Computed values

When HfSi₄C₅ (P3m1) is calculated with PBE, the hole mass (harmonic mean over directions) is 0.715 m_e.
When GeSiN₂O (Cc) is calculated with PBE+rVV10L, the calculated smallest direct gap is 3.821 eV.
When AgCuHgI₄ (P222) is calculated with PBEsol, the mean electron mass is 0.19 m_e.
When Sr₂ZrRuO₆ (I4/m) is calculated with SevenNet-l3i5 (machine-learned potential), the volume is 13.5 Å³/atom.
We ran PBE on Pt₂Co₂SiGe₃ (Pm) and found that its energy of formation is -0.39 eV/atom.
We ran vdW-DF2 on B1 InN (in the unit cell of ScN) and found that its bulk modulus is 255 GPa. As measured, InN (rock-salt, Fm-3m) has a bulk modulus of 163 GPa (high-pressure phase, zero-pressure value, energy-dispersive XRD).
When Heusler LiAg₂Sn (Fm3̄m) is calculated with PBE, the calculated band gap is 0.00 eV.
When Ta₂O₅ (Cmmm) (under biaxial strain of -3% in the (001) plane) is calculated with PET-OMAD-S (machine-learned potential), the volume is 13.0 Å³/atom. Experiment gives unstrained Ta2O5 (Pmmm) a volume of 12.73 Å³/atom (diffraction).
We ran HSE06 on LiCuS₂ (Pnnm) (under biaxial strain of -4.5% in the (010) plane) and found that its calculated band gap is 0.95 eV.
When In4Ga2As3Sb3 (Amm2) (+6.75% shear strain between [100] and [010]) is calculated with PBEsol, the mean distance to the nearest neighbour is 2.740 Å, the shortest distance from Ga to its first shell of neighbours is 2.598 Å and the longest distance from Ga to its first shell of neighbours is 2.934 Å.
We ran PBEsol on Li₃NbS₄ (P4̄3m) (under biaxial strain of +2.25% in the (001) plane) and found that its volume is 28.3 Å³/atom.
When Sc2AlBiO6 (R3) (R3 order with 88% unlike pairs) is calculated with PBE (remark: doubtful: it includes the strain energy of another functional's geometry), the energy relative to the R3 order with 100% unlike pairs is -12.01 meV/atom.
We ran PBE on alpha-Si₃N₄ (under biaxial strain of +0.75% in the (0001) plane) and found that its calculated smallest direct gap is 4.571 eV. In the lab, unstrained Si3N4 (P31c) shows an optical gap of 5.6 eV (powder, diffuse reflectance edge).
We ran r2SCAN on AlGaP2 (P4/mmm) and found that its density of states within about 0.2 eV of the Fermi level is 0.462 states/eV per atom and its mean Fermi velocity is 5.787 10⁵ m/s.
When Sr₂TiHfO₆ (P4mm) is calculated with MACE-MPA-0 (machine-learned potential), the shear modulus (Hill average) is 81.39 GPa, the Young's modulus (Hill average) is 203.4 GPa, the elastic constant C11 is 285.4 GPa, the elastic constant C12 is 99.94 GPa, the elastic constant C13 is 76.34 GPa and the elastic constant C33 is 179.7 GPa.
We ran LDA on BaCaW₂O₈ (I4̄) (P = 5 GPa) and found that its mean electron mass is 1.91 m_e.
When HfZr₂TiN₄ (Cmme) is calculated with BLYP, the energy of formation is -1.89 eV/atom.
We ran r2SCAN on Co₂GeSi (P2₁) and found that its lowest optical phonon at the zone centre (negative if imaginary) is 122.0 cm⁻¹.
When CuO (P4₂/mmc) (under biaxial strain of +1% in the (001) plane) is calculated with PET-OMat-S (machine-learned potential), the lowest optical phonon at the zone centre (negative if imaginary) is 167.0 cm⁻¹.
We ran PET-OMAD-S (machine-learned potential) on Cd₈S₇Se (P3m1) (uniaxial strain ε = +3% along [11̄00]) and found that its volume is 25.3 Å³/atom.
We ran AM05 on CsLiSO (P3m1) (remark: doubtful) and found that its hole mass (harmonic mean over directions) is 5.221 m_e.
When EuAgAs (P63/mmc) is calculated with HSE06, the net moment is 2.33 μB/atom. In the lab, it shows a saturation moment per atom of 2.25 μB (single crystal, in a saturating field, along c, 2 K, dc magnetization at 9 T).
When RbNiP₃O₉ (R3) is calculated with PBE, the largest spin moment on one atom is 1.646 μB.
We ran PBE on KLaHf₂O₆ (Amm2) (relaxed from orthorhombic Amm2) and found that its hole mass (harmonic mean over directions) is 1.387 m_e.